Calculated properties

With r2SCAN+rVV10, we obtain for Hg3In2S6 (R3) a volume of 25.7 Å³ per atom.

In experiments on La2U2Se9 (Pmma), the volume is 25.22 Å³/atom (100 K, diffraction). Calculations on La2U2Se9 (Pmma) with r2SCAN+rVV10 yield a volume of 24.7 Å³ per atom.

With r²SCAN, we obtain for SmRhBi (Pnma) a volume of 23.1 Å³ per atom.

With r2SCAN+rVV10, we obtain for HF (Cmcm) a volume of 8.3 Å³ per atom.

Calculations on CrFe4 (Fmmm) with r²SCAN yield a volume of 11.5 Å³ per atom.

Calculations on Ca4CeNp3N8 (R-3m) with r²SCAN yield a volume of 15.3 Å³ per atom.

Calculations on Ba3Ag2As4 (C2/m) with r2SCAN+rVV10 yield a volume of 27.9 Å³ per atom.

Calculations on CaGeSe2 (Pm) with r2SCAN+rVV10 yield a volume of 25.1 Å³ per atom.

Calculations on Dy3InC (Pm-3m) with r²SCAN yield a volume of 23.6 Å³ per atom.

With r²SCAN, we obtain for LiAc4PtO8 (Cmmm) a volume of 16.1 Å³ per atom.

Calculations on CeEuF6 (Amm2) with r²SCAN yield a volume of 13.3 Å³ per atom.

Calculations on Sc4RuIr3 (I4/mmm) with r²SCAN yield a volume of 16.4 Å³ per atom.

Calculations on Sr2DyCu2GaO7 (Ima2) with r2SCAN+U yield a volume of 12.9 Å³ per atom.

With r2SCAN+rVV10, we obtain for La6Se5S (C2/m) a volume of 27.6 Å³ per atom.

With r²SCAN, we obtain for CuRh2Te4 (Fd-3m) a volume of 23.9 Å³ per atom.

Calculations on AgScTe2 (R3m) with r2SCAN+rVV10 yield a volume of 28.8 Å³ per atom.

Calculations on Ag2Ga2Sn (C2/m) with r²SCAN yield a volume of 19.5 Å³ per atom.

Calculations on Ni2RhSe4 (P-1) with r²SCAN yield a volume of 17.6 Å³ per atom.

With r²SCAN, we obtain for La2Cu4ZnSn (P-3m1) a volume of 20.1 Å³ per atom.

With r²SCAN, we obtain for Mg5Rh6P (Immm) a volume of 14.2 Å³ per atom.

With r2SCAN+rVV10, we obtain for BaSrAs (P21/m) a volume of 48.3 Å³ per atom.

With r2SCAN+rVV10, we obtain for PtBi4 (C2/c) a volume of 30.6 Å³ per atom.

With r²SCAN, we obtain for ZrPd7Ga2 (I4/mmm) a volume of 16.2 Å³ per atom.

With r2SCAN+rVV10, we obtain for TlAcGeS4 (P21/m) a volume of 26.8 Å³ per atom.